Calculated properties

crystal, space group, case, experimental value, method, remark, result
Pd2AgAl, P4/mmm, -, -, r2SCAN, -, c13 128.3 GPa; c33 178.3 GPa; c44 73.69 GPa; νH 0.341; polycrystalline longitudinal elastic wave velocity vl 4.773 km/s; aggregate shear-wave velocity VS 2.342 km/s
Cs2Ca2AsSb, "P4mm, #99", -, -, PBEsol, without LO-TO splitting, highest Γ-point phonon frequency 204 1/cm
InCu3O2, R-3m, -, -, BLYP, -, theoretical electronic band gap 0.00 eV
ScSbNi2O6, "R3, #146", -0.5% biaxial strain in the (11-20) plane, "unstrained ScSbNi2O6 (R3): ordered moment 1.72 μB (for Ni, 4 K, neutron powder diffraction)", EV93, not the ground state, largest on-site spin moment 1.606 μ_B
Ti2SSeTe2, "P3m1, #156", "-3.6% biaxial strain in the (0001) plane, other dimensions held", -, OFR2, -, DOS near EF (about ±0.2 eV) 0.447 states/eV per atom
Ba2Cd2Au4ZnAg, "C222, #21", -, -, HSE06, -, theoretical electronic band gap 0.00 eV
TiRh2Al, "Fm-3m, #225", -, -, WC, -, DOS near EF (about ±0.2 eV) 0.848 states/eV per atom; mean carrier speed at the Fermi energy 2.573 10⁵ m/s
MnP-type NiSi, -, +1% biaxial strain in the (100) plane, unstrained NiSi (Pnma): volume 12.09 Å³/atom (diffraction), PET-OMAD-S (machine-learned potential), -, V/N 11.9 Å3/atom
MnCoTe, F-43m, -, -, HSE06, "doubtful: the run may have ended in a false, metastable or unconverged electronic or spin state; without LO-TO splitting", highest Γ-point phonon frequency 239 1/cm
Sc3Zr, "Pm-3m, #221", -, -, PBEsol, without LO-TO splitting, highest Γ-point phonon frequency 207 1/cm
GdScO2, "R-3m, #166", at 12 GPa, -, HSE06, -, frequency of the lowest Γ-point optical mode (negative values denote imaginary frequencies) 135.1 1/cm
AlBAs2, "P-4m2, #115", -1% biaxial strain in the (001) plane, -, r2SCAN, -, frequency of the lowest Γ-point optical mode (negative values denote imaginary frequencies) 130.8 1/cm; average κL at room temperature 91.69 W/m-K; κ_lat ⊥ c at room temperature 96.21 W/m-K; lattice thermal conductivity parallel to c (300 K) 82.64 W/m-K; orientation-averaged phonon thermal conductivity at room temperature for isotopically pure material 92.90 W/m-K
ZnSiAs2, "R3m, #160", -, -, HSE06, without LO-TO splitting, highest Γ-point phonon frequency 454 1/cm
CrMoCo8, "P4/m, #83", -, -, PBEsol, doubtful, ΔHf 0.04 eV/atom
Ti3MoWAl, "I4/mmm, #139", -, -, r2SCAN, -, V/N 16.0 Å3/atom
SnSi3, "Imm2, #44", "+1.6% uniaxial strain along [001], other dimensions held", -, HSE06, -, theoretical electronic band gap 0.65 eV
Cd2SrO3, "P-3m1, #164", -, -, PBEsol, -, compression modulus 124 GPa
Ba3LaO4, C2/m, -3% biaxial strain in the (001) plane, -, HSE06, -, V/N 19.1 Å3/atom
Hf2ZrSe5Te, Cm, -, -, rev-vdW-DF2, doubtful: it includes the strain energy of another functional's geometry, ΔHf -1.26 eV/atom
fluorite CaF2, -, -, "exciton binding energy 1 eV (single crystal, from exciton peak to conduction band bottom, spectra accuracy about 0.6 eV, X-ray emission/quantum yield spectra), refractive index 1.434 (at 589 nm)", G0W0+BSE, -, binding energy E_bind of the lowest momentum-direct exciton 1.320 eV; lowest bright exciton energy 9.753 eV; 589 nm refractive index with excitonic contributions included 1.521
Pb4Bi2O, "I4/mmm, #139", -, -, r2SCAN+rVV10, -, DOS near EF (about ±0.2 eV) 0.192 states/eV per atom
ZnAgCl3, "P-31m, #162", -, -, SevenNet-0 (machine-learned potential), -, c11 50.09 GPa; c12 33.71 GPa; c13 1.90 GPa; c33 4.74 GPa; c44 -0.23 GPa
TlHF2, R-3m, +0.5% uniaxial strain along [0001], -, PBEsol, -, theoretical lowest direct bandgap 4.468 eV
HfTeCl2, "R3m, #160", -, -, PBEsol+D3(BJ)+SOC, -, hole eff. mass (directional harmonic avg.) 0.563 m_e
Ba6NaCd2In3, Immm, -, -, r2SCAN, -, longest Na bond length in the first coordination shell 4.304 angstrom
BaMgAu2Sn, "F222, #22", -, -, HSE06, -, V/N 25.7 Å3/atom
Cd7S2Te5, "R3m, #160", -, -, r2SCAN, -, electron effective mass m* 0.11 m_e
InBi, F-43m, -, -, PBEsol+D3(BJ), -, DOS near EF (about ±0.2 eV) 0.078 states/eV per atom
Hf2NbC2, "R-3m, #166", -, -, r2SCAN-L, -, ΔHf -0.79 eV/atom
ZrSe2I2, "C2/m, #12", -1% biaxial strain in the (001) plane, -, rVV10, -, V/N 32.4 Å3/atom
VWNbRu, "F-43m, #216", -, -, HSE06, -, DOS near EF (about ±0.2 eV) 0.257 states/eV per atom
Ga2O3, R-3, -, Ga2O3 (C2/m): band gap 4.9 eV (direct), HSE06, -, theoretical electronic band gap 4.62 eV